## YPd<sub>2</sub>Al<sub>3</sub> intermetallic (P6/mmm)
HSE06 results
remark: without LO-TO splitting
highest optical phonon frequency at Γ: 444 cm^-1

## triclinic Al<sub>2</sub>Li<sub>2</sub>SeS<sub>3</sub> (P1), P1 site ordering, fraction of unlike pairs = 58%
SOGGA11-X results
calculated band gap E<sub>g</sub>: 5.08 eV

## lanthanum tin telluride (LaSnTe<sub>3</sub>) (P-31m)
HSE06+D3 results
calculated band gap E<sub>g</sub>: 1.11 eV

## CuO (Cmce), +1% uniaxial strain along [100]
MACE-MPA-0 (machine-learned potential) results
remark: doubtful: it relaxed to a cell whose proportions differ from the given one's by over 8%
cell volume per atom: 11.2 Å^3/atom
measured: unstrained CuO (C2/c): volume = 10.13 Å³/atom (diffraction)

## cobalt nickel chloride (CoNiCl<sub>6</sub>) (P-31m), uniaxially strained by +3% along [0001], zero transverse strain
rev-vdW-DF2 results
spin polarization near the Fermi level: 97.47 %
largest local spin magnetic moment μ<sub>spin</sub>: 0.760 Bohr magnetons
ΔE vs. the undeformed cell: 4.683 meV per atom
tension-positive uniaxial stress: 2.692 GPa

## ordered Ta<sub>3</sub>Al<sub>0.5</sub>Ga<sub>0.5</sub> (Amm2)
BEEF-vdW results
calculated band gap E<sub>g</sub>: 0.00 eV

## 87R-SiC (R3m), +0.8% biaxial strain in the (0001) plane
PET-OMAD-S+D3(BJ) (machine-learned potential) results
cell volume per atom: 10.3 Å^3/atom
measured: unstrained SiC (R3m): volume = 10.34 Å³/atom (diffraction)

## copper silver titanium telluride (Cu<sub>3</sub>AgTiTe<sub>4</sub>) (I222), ε<sub>biax</sub> = -2.4% in the (001) plane, all other strains zero
PBEsol results
effective mass of electrons: 0.79 m_0

## SbS (P-3m1), under biaxial strain of +1% in the (0001) plane
vdW-DF3-opt2 results
ΔE vs. the undeformed cell: 1.406 meV per atom
direction-averaged in-plane stress σ<sub>ip</sub> (positive for tension): 0.891 GPa

## SnTe (I4/mmm)
MS-B86bl results
E<sub>f</sub>: -0.20 eV per atom
measured: SnTe (cubic, Fm-3m): formation enthalpy = -61 kJ/mol, or -0.316 eV/atom

## calcite-type MgCO<sub>3</sub>
PBEsol results
mass density: 3.016 g cm⁻³
avg. NN distance r<sub>NN</sub>: 1.454 Å
a-axis lattice constant: 4.648 Å
length of lattice vector c: 14.88 Å
mean Mg-site bond distance (CN = 6): 2.098 Å
measured: density = 3 g/cm³ (magnesite, specific gravity), a = 4.636, c = 15.017 Å (calcite structure, powder, 300 K, energy-dispersive XRD)

## pyrite-type GeO<sub>2</sub>
vdW-DF3-opt1 results
Voigt-Reuss-Hill Poisson ratio ν<sub>VRH</sub>: 0.244
longitudinal wave speed c<sub>L</sub> in a polycrystal: 8.381 km/s
polycrystalline transverse sound velocity: 4.878 km/s
elastic-constant Debye temperature T<sub>D</sub>: 786.6 K
measured: GeO2 (amorphous): Poisson's ratio = 0.21, transverse speed of sound = 2.21 km/s (290 K); GeO2 (rutile, P42/mnm): longitudinal speed of sound = 8.56 km/s (293 K, Hill average of single-crystal elastic constants, ultrasonic pulse); GeO2 (tetragonal, P42/mnm): Debye temperature = 870 K

## aluminum tin nitride (Al<sub>2</sub>SnN) (P6<sub>3</sub>/mmc)
r2SCAN results
cell volume per atom: 15.1 Å^3/atom

## LiAgHgSiSe<sub>4</sub> (Pc)
r2SCAN results
remark: doubtful: it includes the strain energy of another functional's geometry
E<sub>f</sub>: -0.58 eV per atom

## magnesium vanadium oxide (Mg<sub>5</sub>VO<sub>6</sub>) (C2/m)
MVS results
magnetic moment: 0.25 μB/atom

## Rh<sub>3</sub>Cu<sub>2</sub> intermetallic (R-3m)
PBEsol results
E<sub>f</sub>: 0.04 eV per atom